Calculated properties

According to DFT (r2SCAN), orthorhombic Nb3TiC4(010) [Cmmm, no. 65] has a surface formation energy of 1.56 J m⁻². At the DFT (r2SCAN) level, interstitial Ag in BaTi3Nb4O17 [Cmcm] shows a ΔV on adding one Ag atom of 6.9 Å^3 and a ΔM_tot of the cell on adding one Ag atom of 0.97 Bohr magnetons. At the derived from HSE06, and from the study of doping limits (r2SCAN, against HSE06's band edges) level, chalcopyrite BeSiAs2 [I-42d] shows a width of the Fermi-level window between the doping limits of 1.84 eV. According to DFT (r2SCAN), rhombohedral Pt8Y3Rb [R3m, no. 160] has a formation energy of -0.90 eV atom⁻¹. At the DFT-PBEsol level, the (110) surface of MgV47N24 [Cm] shows a surface formation energy of 3.09 J m⁻². At the DFT (r2SCAN) level, hexagonal Cu7Ge [P-6m2, no. 187] shows a formation energy of 0.01 eV atom⁻¹. At the r2SCAN+U level, CrVO4-type VInO4 shows a B0 of 87 GPa. Measurements on it find a bulk modulus of 69 GPa (powder, synchrotron X-ray diffraction in a diamond-anvil cell). According to r2SCAN+rVV10, trigonal ordered MoSe0.5S1.5 [P3m1, no. 156] has a formation energy of -0.93 eV atom⁻¹. At the DFT (r2SCAN) level, hexagonal AlPt3U2 [P63/mmc, no. 194] shows a B0 of 162 GPa. At the r2SCAN+rVV10 level, hexagonal AuSb(20-21) [P63/mmc, no. 194] shows a surface formation energy of 0.60 J m⁻². At the DFT (r2SCAN) level, monoclinic Cr2Sm2C3 [C2/m, no. 12] shows a B0 of 145 GPa. According to DFT (r2SCAN), orthorhombic KPO3(001) [Pnma, no. 62] (remark: the crystal distorts in a learned potential) has a semi-local DFT electron affinity (EA) of 0.92 eV and a depth of the valence band maximum below the vacuum level in semilocal DFT of 6.52 eV. According to DFT (r2SCAN), Ti35V [P-6m2] has a maximum on-site magnetic moment of 1.75 Bohr magnetons, a magnetic polarization J of 0.00 T, a magnitude of the spin polarisation of the Fermi-level density of states of 0.00 % and a ferromagnetic stabilization energy relative to the lowest competing magnetic order of -11 meV per magnetic atom. According to r2SCAN+U, scaled to measurement, orthorhombic Be2ZnS3 [Fdd2, no. 43] has a Mn²⁺ emission energy (r2SCAN+U) of 2.09 eV. At the r2SCAN+rVV10 level, BiCrO3 [Pnma] shows a B0 of 197 GPa. At the DFT (r2SCAN) level, orthorhombic BiCaLi(102) [Pnma, no. 62] shows a surface formation energy of 0.65 J m⁻². According to DFT (r2SCAN), Rb2K3CuAs2 [P63/mmc] has a density of 2.95 g cm⁻³, an energy relative to competing phases of 26 meV per atom and a cohesive energy of the solid of 2.14 eV atom⁻¹. According to DFT (r2SCAN), rhombohedral MoB2(01-15) has an electron work function of 4.42 eV. According to r2SCAN+rVV10, monoclinic CrCuAs2S6 [P21/c, no. 14] (remark: the magnetic order is undecided) has a maximum on-site magnetic moment of 2.75 Bohr magnetons, a magnetic polarization J of 0.17 T and a ferromagnetic stabilization energy relative to the lowest competing magnetic order of 0.0 meV per magnetic atom. At the DFT (r2SCAN) level, orthorhombic GaCdAgTe3 [C2221, no. 20] shows a B0 of 44 GPa. At the DFT (r2SCAN) level, the (20-1) surface of In4TiO8 [C2/m] shows an ionization energy of 7.54 eV. At the DFT (r2SCAN) level, cubic FeZrSb(331) [F-43m, no. 216] shows a surface formation energy of 1.49 J m⁻². According to DFT (r2SCAN), BaMg2 [P63/mmc] has a density of 3.03 g cm⁻³, an energy relative to competing phases of -25 meV per atom, a cohesive energy of the solid of 1.92 eV atom⁻¹ and an electronic DOS g(EF) of 0.83 per eV per atom. According to DFT (r2SCAN), MgSiO3 post-perovskite [Cmcm] has a B0 of 225 GPa. In the lab, MgSiO3 (Cmcm) shows a bulk modulus of 248 GPa (post-perovskite, zero-pressure value from equation-of-state fit to high-pressure data, laser-heated diamond anvil cell).